Calculated properties

Compound  Space group  Case  Functional  Remark  Result  expt.
HfSi5C3Ge3  P3m1  -  PBEsol  -  atomic volume 14.6 Å^3/atom  -
MnSnN2  P3m1  +0.75% biaxial strain in the (0001) plane  rev-vdW-DF2  -  DOS near EF (about ±0.2 eV) 0.441 states/eV per atom; spin polarisation near the Fermi level -8.56 %; maximum local spin moment 2.295 μB; strain energy per atom 1.163 meV/atom; avg. in-plane stress (+ = tension) 1.877 GPa  -
CGePb₂  P6₃mc  +3.6% [1-100] uniaxial strain  SCAN  -  DOS near EF (about ±0.2 eV) 0.369 states/eV per atom  -
MnTe (manganese(II) telluride)  Fm-3m  -  PBEsol  not the ground state  atomic volume 21.9 Å^3/atom  MnTe (P63/mmc): volume 25.25 Å³/atom (diffraction)